DFT results

Within HSE06, La2CrAlO6 [#123] (on the lattice of Ac2CrAlO6) is found to have a net magnetic moment μ of 0.30 Bohr magnetons per atom.

Cu2FeSiS4 [Pmn21] (spins 90° spiral) was studied in HSE06, where its net magnetic moment μ equals 0.00 Bohr magnetons per atom.

Within r2SCAN, MnPb2 [#140] (on the lattice of MnSn2) is found to have a net magnetic moment μ of 1.20 Bohr magnetons per atom.

MgV5O12 [C2] (+2% uniaxial strain along [100], other dimensions held) was studied in r2SCAN, where its net magnetic moment μ equals 0.17 Bohr magnetons per atom.

CuCo4 [I4/m] was studied in PBEsol, where its net magnetic moment μ equals 1.28 Bohr magnetons per atom.

Within PBEsol, Mn3Co2Pt3Ni4 [#10] (+2.25% shear strain between [100] and [010]) is found to have a net magnetic moment μ of 1.27 Bohr magnetons per atom.

LaMn2Ge2N [Cmmm] was studied in r2SCAN-L, where its net magnetic moment μ equals 0.00 Bohr magnetons per atom.

SrCo2SiGe [#107] (on the lattice of SrRh2SiGe) was studied in LDA, where its net magnetic moment μ equals 0.11 Bohr magnetons per atom.

Within SCAN+rVV10, CoCu [#129] (at 10 GPa) is found to have a net magnetic moment μ of 0.86 Bohr magnetons per atom.

Within r2SCAN, USbSe [#129] is found to have a net magnetic moment μ of 0.95 Bohr magnetons per atom. Experiment gives USbSe (P4/nmm) a saturation moment per atom of 0.56 μB (5 K, spontaneous moment from easy-axis magnetisation).

Within HSE12, Pt7Ni5 [Pmm2] is found to have a net magnetic moment μ of 0.64 Bohr magnetons per atom.

Within PBEsol, Cu8Co [#139] is found to have a net magnetic moment μ of 0.13 Bohr magnetons per atom.